Simulation summary

crystal & symmetry & system & theory & remark & highest zone-center phonon frequency [cm⁻¹] & measured \\
\hline
pilsenite (Bi$_{4}$Te$_{3}$) & - & - & PET-OMAD-S (machine-learned potential) & without LO-TO splitting & 130 & Bi4Te3 (R-3m): highest zone-centre phonon = 132.2 cm⁻¹ (film, 50 nm, Raman) \\
TaAu3Al2 & P4/mmm & - & SevenNet-0 (machine-learned potential) & without LO-TO splitting & 206 & - \\
Al$_{3}$BN$_{3}$Sb & P3m1 & - & r²SCAN & without LO-TO splitting & 881 & - \\
RbIn2TlSe4 & P-6m2 & +2% biaxial strain in the (10-10) plane & GGA-PBEsol & without LO-TO splitting & 200 & - \\
Zn$_{6}$Te$_{5}$O & Pm & - & GGA-PBEsol & without LO-TO splitting & 449 & - \\
WTiMo2C4 & #25 & - & GGA-PBEsol & without LO-TO splitting & 673 & - \\
In$_{3}$GaSb$_{2}$As$_{2}$ & P3m1 & - & GGA-PBEsol & without LO-TO splitting & 234 & - \\
ScMo5 & C2/m & at 3 GPa & GGA-PBEsol & without LO-TO splitting & 300 & - \\
CdP$_{2}$ & I4$_{1}$22 & - & GGA-PBEsol & without LO-TO splitting & 447 & CdP2 (P43212): highest zone-centre phonon = 465.7 cm⁻¹ (single crystal, infrared reflectance) \\
RhPdZnAl & P4mm & - & N12 & doubtful: it relaxed to a cell whose proportions differ from the given one's by over 8%; without LO-TO splitting & 309 & - \\
MgTiAu$_{4}$ & Cmmm & - & r²SCAN & without LO-TO splitting & 257 & - \\
SrSnZnSb$_{2}$ & Cmc2$_{1}$ & - & GGA-PBEsol & without LO-TO splitting & 160 & - \\
Au$_{2}$SnBr$_{6}$ & R$\bar{3}$ & 4 GPa & SevenNet-0+D3(BJ) (machine-learned potential) & without LO-TO splitting & 208 & - \\
CoNiGeSi3 & R3m & +1.6% uniaxial strain along [0001] & SevenNet-l3i5 (machine-learned potential) & without LO-TO splitting & 350 & - \\
TaCo2B2 & I4/mmm & -1.5% biaxial strain in the (110) plane & SevenNet-l3i5 (machine-learned potential) & without LO-TO splitting & 832 & - \\
SnSSe & Cc & - & GGA-PBEsol & without LO-TO splitting & 334 & - \\
Hg3CdSeTe3 & Pmm2 & on the lattice of Hg3ZnSeTe3 & SOGGA & without LO-TO splitting & 178 & - \\
cubic Mn$_{2}$FeGa & - & -1% equibiaxial strain in (001) & PET-OMat-S (machine-learned potential) & without LO-TO splitting & 270 & - \\
Mg$_{3}$Nb$_{2}$O$_{8}$ & C2/m & - & HISS & without LO-TO splitting & 898 & - \\
KSmSe$_{2}$ & R$\bar{3}$m & 1.5 GPa & r²SCAN & without LO-TO splitting & 164 & - \\
Cr$_{3}$N$_{2}$ & R$\bar{3}$m & - & HSE06 & without LO-TO splitting & 671 & - \\
Cu$_{4}$SiP & R$\bar{3}$m & - & GGA-PBEsol & without LO-TO splitting & 349 & - \\
RuPt$_{2}$AgAl$_{2}$ & P$\bar{4}$m2 & - & GGA-PBEsol & without LO-TO splitting & 326 & - \\
Au$_{3}$Ag$_{2}$ & Immm & - & r²SCAN & without LO-TO splitting & 144 & - \\